According to r2SCAN meta-GGA, Ag2CdO4 in I41/a has a minimum optical phonon frequency ω_min at the Γ point (imaginary modes negative) of 93.68 cm-1, an average κL at 300 K of 6.543 W/m-K, a phonon thermal conductivity perpendicular to the c-axis at 300 K of 6.686 W/m-K, a lattice contribution to the c-axis thermal conductivity at 300 K of 6.256 W/m-K and a mean κ_lat of the monoisotopic crystal at T = 300 K of 6.600 W/m-K. At the evGW0@PBEsol level, rhombohedral ScBiO3 in R-3 shows a calculated VBM–CBM gap of 3.22 eV. According to DFT (PBEsol), monoclinic Sc4Pb3Ge in Cm has an atomic volume of 23.0 Å³/atom. According to OFR2, cubic PtAlGe in F-43m has a DOS near EF (about ±0.2 eV) of 0.344 states/eV per atom and a mean magnitude of the group velocity on the Fermi surface of 8.848 10⁵ m/s. At the HSE06 hybrid DFT level, orthorhombic CuGaSeTe in I2_12_12_1 (+2.4% (100) biaxial strain) shows a calculated Eg^dir of 1.044 eV, an E(ε) − E(0) of 6.181 meV per atom and an average of the two in-plane principal stresses (tension taken as positive) of 1.774 GPa. When CuGaSeTe (I-42d) is measured, the band gap is 1.4 eV (film, optical transmittance and reflectance). According to DD-r2SCANH, tetragonal Ca3AsBrCl2 in P4/mmm (constrained to the Ca3SbBrCl2 lattice) has a calculated VBM–CBM gap of 3.69 eV. At the r2SCAN meta-GGA level, tetragonal Li2Pd3Zn in P4/mmm shows a density of 8.300 g cm⁻³, an average nearest-neighbor distance ⟨dNN⟩ of 2.576 angstrom, an a-axis lattice constant of 2.988 angstrom, a c lattice constant of 8.931 angstrom and a ⟨d⟩ from the Li site to its 14 NNs of 2.749 angstrom. According to DD-RSH-CAM, BAl4As5 in I-4 has a calculated Eg^dir of 2.545 eV. At the DFT (PBEsol) level, hexagonal TaTi2N3 in P6_3mc shows a heat of formation of -1.25 eV per atom. At the HSE06 hybrid DFT level, orthorhombic Nb5Bi in Cmmm shows a DOS near EF (about ±0.4 eV) of 0.573 states/eV per atom. According to PET-OMat-S (machine-learned potential), orthorhombic WNb2CN2 in Amm2 has an atomic volume of 11.0 Å³/atom. According to r2SCAN meta-GGA, trigonal PbRe2O6 in P-31m (remark: doubtful) has a heat of formation of -1.51 eV per atom. At the HSE12s level, tetragonal ZrIr2Zn in P4/mmm (+1.5% biaxial strain parallel to (110), zero out-of-plane strain) shows a minimum optical phonon frequency ω_min at the Γ point (imaginary modes negative) of 128.2 cm-1. According to DFT (PBEsol), ZnIn2TiO6 in R3 (-4.5% uniaxial strain along [0001], other dimensions held) has an E(ε) − E(0) of 14.14 meV per atom and a uniaxial stress (tension positive) of -9.177 GPa. At the DFT (PBEsol) level, hexagonal ScInSe2 in P6_3/mmc (-2% (0001) biaxial strain) shows an atomic volume of 23.4 Å³/atom. At the r2SCAN meta-GGA level, tetragonal V3Ni2 in I4/mmm (uniaxial [001] strain of -1%) shows an a-axis lattice constant of 2.508 angstrom, a c lattice constant of 18.88 angstrom, a density of 7.557 g cm⁻³, an average nearest-neighbor distance ⟨dNN⟩ of 2.508 angstrom, a shortest Ni nearest-neighbour distance of 2.508 angstrom and a longest Ni–neighbour distance in the first coordination sphere of 2.569 angstrom. At the PET-OMat-S (machine-learned potential) level, monoclinic HgIn2PbBr4 in C2/m shows an atomic volume of 35.9 Å³/atom. According to PET-MAD-S 1.6 (machine-learned potential), PbGeSe2 in P4/nmm has an atomic volume of 27.2 Å³/atom. At the DFT (PBEsol) level, tetragonal Mn4Pd3Ni in P4/mmm shows a transverse wave speed cT in a polycrystalline solid of 2.568 km/s and a Debye temperature from elastic constants of 357.8 K. At the PET-MAD-S 1.6 (machine-learned potential) level, tetragonal silicon carbide in P4_2/mnm shows an average κL at 300 K of 374.9 W/m-K, a phonon thermal conductivity perpendicular to the c-axis at 300 K of 320.8 W/m-K, a lattice contribution to the c-axis thermal conductivity at 300 K of 483.2 W/m-K and a mean κ_lat of the monoisotopic crystal at T = 300 K of 406.2 W/m-K. As measured, SiC (6H, P63mc) has a thermal conductivity of 500 W/(m K) (300 K), a thermal conductivity of 490 W/(m K) (single crystal, in the basal plane, 300 K, high purity) and a thermal conductivity of 273 W/(m K) (single crystal, along c, 300 K, semi-insulating). At the DFT-LDA level, rhombohedral CaBi2ZrO6 in R3 (P = 6 GPa) shows an atomic volume of 13.7 Å³/atom. According to WC, tetragonal ordered MgSe0.5S0.5 in P-4m2 (2/2 SL) has a calculated VBM–CBM gap of 2.75 eV. At the HSE06 hybrid DFT level, rhombohedral Mg2InAl3O8 in R-3m shows a calculated VBM–CBM gap of 5.29 eV. According to HSE06 hybrid DFT, cubic BaPt4Ga in F-43m has an atomic volume of 19.2 Å³/atom. According to r2SCAN meta-GGA, Fr2K2OBrCl in I4mm (remark: doubtful) has a hole eff. mass (directional harmonic avg.) of 1.874 m0. According to HSE06 hybrid DFT, monoclinic CsKCd2SPo2 in Cm (+3.6% biaxial strain parallel to (001), zero out-of-plane strain) has an average nearest-neighbor distance ⟨dNN⟩ of 2.901 angstrom, a shortest S nearest-neighbour distance of 2.535 angstrom and a longest S–neighbour distance in the first coordination sphere of 2.549 angstrom. At the PBEsol+D3 level, BaSr4Te5 in C2/m shows a heat of formation of -1.87 eV per atom. According to HSE06+D3, trigonal Li2TeI6 in P-31m has a density of 4.613 g cm⁻³, an average nearest-neighbor distance ⟨dNN⟩ of 2.940 angstrom, an a-axis lattice constant of 7.283 angstrom, a c lattice constant of 7.076 angstrom and a ⟨d⟩ from the Li site to its 6 NNs of 2.968 angstrom. According to r2SCAN meta-GGA, tetragonal Sc2TiGaC in P4/mmm (remark: without LO-TO splitting) has an ω_max(Γ) of 615 cm-1. According to DFT (PBEsol), monoclinic La2Ag3Cu in Cm (remark: without LO-TO splitting) has an ω_max(Γ) of 163 cm-1. According to r2SCAN+D3(BJ), tetragonal aluminum monoxycarbide in I-42d has a heat of formation of -1.43 eV per atom. According to DFT (PBEsol), trigonal Cs3AgMoWO8 in P3m1 has a calculated VBM–CBM gap of 3.55 eV.